tetragonal InMgRh₂ (space group P4/mmm, no. 123); optB88-vdW; average volume per atom 15.9 A^3/atom
orthorhombic Al₂As₂InSb (space group Immm, no. 71); LDA; N(E) within ~0.2 eV of E_F 0.473 states/eV per atom
Sn5PbSi4Ge2 (space group P1); MACE-MPA-0 (machine-learned potential); heat of formation 0.15 eV/atom
monoclinic CuC₄N₂H₄Cl₂ (space group C2/m, no. 12), P = 3 GPa; HSE06+D3(BJ); calculated band gap 2.73 eV
monoclinic HgPbSn₂Te₄ (space group P2/m, no. 10); r2SCAN (remark: without LO-TO splitting); highest-frequency Γ mode without LO–TO splitting 117 1/cm
γ′-AlPt₃, ε_biax = -1.2% in the (001) plane; MEAM (force field); average volume per atom 14.4 A^3/atom
FeB-type MnB (space group Pnma); TM; N(E) within ~0.2 eV of E_F 0.425 states/eV per atom; DOS spin polarization near E_F 30.83 %; highest spin magnetic moment among all atomic sites 1.987 μB
hexagonal BaCCsFO₃ (space group P-6m2, no. 187); HSE06; heat of formation -2.51 eV/atom
chalcopyrite CuInS₂, ε_biax = +3% in the (001) plane; LDA+SOC; calculated band gap 0.00 eV; vs experiment: unstrained CuInS2 (chalcopyrite, I-42d): band gap = 1.55 eV (single crystal, optical absorption)
cubic AuCaPtSr (space group F-43m, no. 216); HSE06 (remark: without LO-TO splitting); highest-frequency Γ mode without LO–TO splitting 176 1/cm
tetragonal AlMoTi₄ (space group P4/mmm, no. 123); r2SCAN+rVV10; N(E) within ~0.2 eV of E_F 1.186 states/eV per atom
tetragonal O₄SiZn₂ (space group I-42d, no. 122), P = 9 GPa; r2SCAN+D3(BJ)-ATM; ε_s 10.8; vs experiment: O4SiZn2 (willemite, R-3) at ambient pressure: static permittivity = 6.6 (ceramic, microwave frequency)
trigonal Ba₂Rh (space group P-3m1, no. 164); SOGGA; wavenumber of the lowest-lying optical phonon at the Brillouin zone centre (negative if imaginary) 48.50 1/cm
monoclinic Ca₂O₆PtRu (space group C2/m, no. 12); PBEsol; average volume per atom 11.2 A^3/atom
hexagonal Si₂W, ε_biax = +2% in the (10-10) plane; r2SCAN+D3(BJ); average volume per atom 13.6 A^3/atom; vs experiment: unstrained Si2W (I4/mmm): volume = 13.48 Å³/atom (diffraction)
cubic Fr₂I₆InLu (space group Fm-3m, no. 225); PET-MAD-S 1.6 (machine-learned potential); heat of formation -1.58 eV/atom
monoclinic Br₂I₂In₂Pb (space group C2/m, no. 12); LDA (remark: doubtful: it includes the strain energy of another functional's geometry); heat of formation -0.83 eV/atom
rhombohedral Bi₂HfO₆Sr (space group R3, no. 146), P = 3 GPa; PBEsol; wavenumber of the lowest-lying optical phonon at the Brillouin zone centre (negative if imaginary) 85.51 1/cm
rhombohedral BiLu₂O₆P (space group R3m, no. 160); AK13; calculated lowest direct band-gap energy E_dir 4.229 eV
tetragonal Ba₃O₄Pt (space group I4/mmm, no. 139); r2SCAN; calculated band gap 2.11 eV
CdHg3S3Te (space group Pmn21); HISS; average volume per atom 27.4 A^3/atom
LaRh2Zn2B (space group P4/mmm); HSE06; N(E) within ~0.2 eV of E_F 0.235 states/eV per atom
Mg2SiO4 (space group Cmc21), at 10 GPa; HSE06; calculated band gap 7.34 eV; vs experiment: Mg2SiO4 (forsterite, Pnma) at ambient pressure: band gap = 8.4 eV (single crystal)
tetragonal NbSnZr (space group I4/mmm, no. 139); r2SCAN+SOC; N(E) within ~0.4 eV of E_F 0.575 states/eV per atom